Crystal, Space group, Theory, Remark, Result, measured
TaNb₂P₃, "Cmmm, orthorhombic", MACE-MPA-0 (machine-learned potential), without LO-TO splitting, top zone-centre optical mode 406 cm-1, -
RuNiSi₄, "R3̄m, rhombohedral", SCAN, -, calculated bandgap energy 0.00 eV, -
Hg3SeTe2, P-3m1, DFT-PBEsol, doubtful, electronic density of states near the Fermi level (within about 0.2 eV) 0.469 states/eV per atom, -
Ga2SbCl, R-3m, DFT-r2SCAN, -, electronic density of states near the Fermi level (within about 0.2 eV) 0.409 states/eV per atom; average electron speed at the Fermi level 6.033 10⁵ m/s, -
Ag₂PbO₂, "C2/c, monoclinic", MACE-MPA-0 (machine-learned potential), -, mean atomic volume 18.8 Å³/atom, volume 17.30 Å³/atom (diffraction)
NbSiAs, "P4/nmm, tetragonal", BLYP, -, electronic density of states near the Fermi level (within about 0.2 eV) 0.239 states/eV per atom, -
fcc Ir, -, DFT-PBEsol, -, compression modulus 386 GPa, "bulk modulus 383 GPa (fcc, powder, 300 K, diamond-anvil cell x-ray diffraction)"
BaSrHfZrO₆, "P4₂/mmc, tetragonal", DFT-PBEsol, -, formation energy -3.38 eV atom⁻¹, -